CdSn3O4 (space group Pmm2), at 6 GPa | PBE+D3(BJ) (remark: doubtful) | DOS near E$_{F}$ (about ±0.2 eV): 0.116 states/eV per atom
ZrSeTe (space group No. 187) | LDA (remark: doubtful) | DOS near E$_{F}$ (about ±0.2 eV): 0.405 states/eV per atom
face-centered cubic Ir | PBE | DOS near E$_{F}$ (about ±0.2 eV): 0.936 states/eV per atom | mean carrier speed at the Fermi energy: 7.768 10⁵ m/s | Hill-averaged shear modulus G$_{H}$: 221.9 GPa | E$_{Hill}$: 549.8 GPa | elastic constant C$_{11}$: 589.6 GPa | elastic constant C$_{12}$: 231.4 GPa; vs lab value: shear modulus 214 GPa, Young's modulus 515 GPa (fcc), C11 580 GPa (single crystal, 300 K), C12 242 GPa (single crystal, 300 K)
WMoN2 (space group P-3m1), -0.5% biaxial strain in the (0001) plane | PBEsol | DOS near E$_{F}$ (about ±0.2 eV): 0.434 states/eV per atom | mean carrier speed at the Fermi energy: 7.468 10⁵ m/s | strain energy per atom: 0.999 meV per atom | avg. in-plane stress (+ = tension): -3.639 GPa
Mo$_{2}$Zr$_{3}$N$_{5}$ (space group No. 166), -1.5% biaxial strain in the (0001) plane, other dimensions held | optB88-vdW | DOS near E$_{F}$ (about ±0.2 eV): 0.457 states/eV per atom
TaMoP2Cl2 (space group P-6m2) | LDA | DOS near E$_{F}$ (about ±0.2 eV): 0.659 states/eV per atom
NiAl (space group C2/m), -1% biaxial strain in the (010) plane | PBEsol | DOS near E$_{F}$ (about ±0.2 eV): 0.506 states/eV per atom | strain energy per atom: 2.040 meV per atom | avg. in-plane stress (+ = tension): -2.621 GPa
B2 ZnY | r²SCAN | DOS near E$_{F}$ (about ±0.2 eV): 0.897 states/eV per atom | mean carrier speed at the Fermi energy: 3.898 10⁵ m/s
TiNbO4 (space group Cmmm), +1.12% shear strain between [001] and [010] | LDA | DOS near E$_{F}$ (about ±0.2 eV): 0.561 states/eV per atom
VSi (space group No. 65) | PBE | DOS near E$_{F}$ (about ±0.2 eV): 0.700 states/eV per atom | mean carrier speed at the Fermi energy: 4.366 10⁵ m/s
BiGaFe$_{6}$ (space group No. 187), no spin | PW91 | DOS near E$_{F}$ (about ±0.2 eV): 2.563 states/eV per atom
Hf3C2 (space group P63/mmc) | LDA (VWN) | DOS near E$_{F}$ (about ±0.2 eV): 0.265 states/eV per atom
ScPdC2 (space group P4/nmm), on the lattice of ScAgC2 | r²SCAN | DOS near E$_{F}$ (about ±0.2 eV): 0.395 states/eV per atom
rock-salt HfN (space group Fm-3m) | PBEsol | DOS near E$_{F}$ (about ±0.2 eV): 0.303 states/eV per atom | mean carrier speed at the Fermi energy: 10.95 10⁵ m/s | Hill-averaged shear modulus G$_{H}$: 166.2 GPa | E$_{Hill}$: 417.6 GPa | elastic constant C$_{11}$: 638.1 GPa | elastic constant C$_{12}$: 109.6 GPa; vs lab value: shear modulus 174 GPa (rock salt), Young's modulus 530 GPa (fcc), C11 679 GPa (295 K, neutron scattering), C12 119 GPa (rock salt)
hexagonal WC, +3.6% shear strain between [1-100] and [11-20] | PBEsol | DOS near E$_{F}$ (about ±0.2 eV): 0.143 states/eV per atom | strain energy per atom: 9.743 meV per atom | σ$_{shear}$: 8.710 GPa
L12 Fe3Ni (space group Pm-3m) | PBE | DOS near E$_{F}$ (about ±0.2 eV): 1.338 states/eV per atom | mean carrier speed at the Fermi energy: 2.717 10⁵ m/s | electron spin polarization in an energy window around E$_{F}$: 3.06 % | largest single-site spin moment (m$_{max}$): 2.032 Bohr magnetons
PtRuHfSi$_{2}$ (space group No. 119) | PBE | DOS near E$_{F}$ (about ±0.2 eV): 0.351 states/eV per atom
α-FeSi$_{2}$ | PBEsol | DOS near E$_{F}$ (about ±0.2 eV): 0.373 states/eV per atom | mean carrier speed at the Fermi energy: 2.330 10⁵ m/s
NbHf$_{2}$N$_{3}$ (space group No. 164) | r²SCAN | DOS near E$_{F}$ (about ±0.2 eV): 0.304 states/eV per atom
delta-WN (space group P-6m2), -1.2% biaxial strain in the (0001) plane | optB88-vdW | DOS near E$_{F}$ (about ±0.2 eV): 0.520 states/eV per atom | mean carrier speed at the Fermi energy: 7.062 10⁵ m/s | strain energy per atom: 5.084 meV per atom | avg. in-plane stress (+ = tension): -7.361 GPa
AgCuIn4 (space group I422), +1% uniaxial strain along [001] | PBEsol | DOS near E$_{F}$ (about ±0.2 eV): 0.392 states/eV per atom | strain energy per atom: 0.349 meV per atom | σ$_{uniaxial}$ (tensile > 0): 0.399 GPa
TaHfCo$_{4}$Si$_{4}$ (space group No. 65) | r²SCAN | DOS near E$_{F}$ (about ±0.2 eV): 0.421 states/eV per atom
GaCaLi (space group No. 187) | PBEsol | DOS near E$_{F}$ (about ±0.2 eV): 0.841 states/eV per atom | Hill-averaged shear modulus G$_{H}$: 13.50 GPa | E$_{Hill}$: 34.94 GPa | elastic constant C$_{11}$: 61.01 GPa | elastic constant C$_{12}$: 26.94 GPa | elastic constant C$_{13}$: 14.49 GPa
LiZn4PBi2 (space group P4/mmm) | PBEsol (remark: doubtful) | DOS near E$_{F}$ (about ±0.2 eV): 0.182 states/eV per atom
GaCuSe$_{2}$ (space group No. 123) | PBE | DOS near E$_{F}$ (about ±0.2 eV): 0.432 states/eV per atom | mean carrier speed at the Fermi energy: 7.203 10⁵ m/s | relative energy E$_{rel}$ (reference: I-42d structure): 239.9 meV per atom
MoNbN$_{2}$I$_{2}$ (space group No. 187) | r2SCAN+rVV10 | DOS near E$_{F}$ (about ±0.2 eV): 0.642 states/eV per atom
SnTe2, sheet | PBEsol | DOS near E$_{F}$ (about ±0.2 eV): 0.513 states/eV per atom
fluorite-type PtGa2 (space group Fm-3m), +0.8% biaxial strain in the (001) plane | PBE | DOS near E$_{F}$ (about ±0.2 eV): 0.422 states/eV per atom | mean carrier speed at the Fermi energy: 9.812 10⁵ m/s | strain energy per atom: 0.474 meV per atom | avg. in-plane stress (+ = tension): 0.645 GPa
rock-salt YAs (space group No. 225) | PBE+SOC | DOS near E$_{F}$ (about ±0.2 eV): 0.111 states/eV per atom
NiCdAg$_{3}$Se$_{4}$ (space group No. 215), +1% uniaxial strain along [001] | SCAN | DOS near E$_{F}$ (about ±0.2 eV): 0.549 states/eV per atom | electron spin polarization in an energy window around E$_{F}$: 26.80 % | largest single-site spin moment (m$_{max}$): 0.983 Bohr magnetons
PdPtSi (space group No. 189), -1.5% biaxial strain in the (0001) plane | PBE | DOS near E$_{F}$ (about ±0.2 eV): 0.196 states/eV per atom | strain energy per atom: 4.724 meV per atom | avg. in-plane stress (+ = tension): -3.533 GPa
HfTi2TaSi4 (space group Pmmm), at 16 GPa | LAK | DOS near E$_{F}$ (about ±0.2 eV): 0.462 states/eV per atom